Calculated properties

layered LiVO₂ by vdW-DF3-opt2 => lattice constant a 2.831 Å, lattice constant c 14.748 Å; vs measured: a = 2.83, c = 14.87 Å (O3)
Tl₂TeI₆ in P2₁/c by DFT (r2SCAN) => volume 42.4 Å³/atom; vs measured: volume = 40.12 Å³/atom (diffraction)
epsilon-FeSi by AM05 => isotropic shear modulus 158 GPa, isotropic Young's modulus 389 GPa, isotropic Poisson's ratio 0.235, elastic constant C11 436 GPa, elastic constant C12 149 GPa, elastic constant C13 149 GPa; vs measured: shear modulus = 116.5 GPa (ultrasonic interferometry with synchrotron X-rays), Young's modulus = 310 GPa, C11 = 346.3 GPa (single crystal, 6.5 K, ultrasonic pulse-echo), C12 = 112.9 GPa (single crystal, 292.8 K, ultrasonic pulse-echo)
chalcopyrite CuInS₂ by DFT (r2SCAN) => formation energy -0.65 eV/atom; vs measured: formation enthalpy = -221.7 kJ/mol
grossular garnet Ca₃Al₂Si₃O₁₂ by rev-vdW-DF2 => volume 10.5 Å³/atom; vs measured: volume = 10.40 Å³/atom (298 K, diffraction)
Ti₂Ga in P6₃/mmc by r²SCAN+rVV10 => volume 16.0 Å³/atom; vs measured: volume = 16.15 Å³/atom (diffraction)
α-CeC₂ by LAK => formation energy -0.28 eV/atom; vs measured: formation enthalpy = -97.1 kJ/mol, or -0.335 eV/atom (tetragonal, 298 K)
BaIn2O4 in P21/c by DFT (r2SCAN) => formation energy -2.13 eV/atom
cubic HgTe in F-43m by hybrid DFT (HSE06) => lattice constant a 6.564 Å; vs measured: a = 6.453 Å
Mo₃Sb₇ in Im-3m by r²SCAN, corrected for spin-orbit coupling => formation energy 0.00 eV/atom
TiAu₂ in I4/mmm by B3LYP => lattice constant a 3.507 Å, lattice constant c 8.754 Å; vs measured: a = 3.419, c = 8.514 Å (C11b)
cubic Zr₃N₄ by r²SCAN0 => formation energy -1.80 eV/atom